According to r²SCAN, Ga1 Li1 in P6₃/mmc has an enthalpy of formation of -0.34 eV/atom. Experimentally, Ga1 Li1 (Fd-3m) has a formation enthalpy of -69 kJ/mol (by direct reaction calorimetry).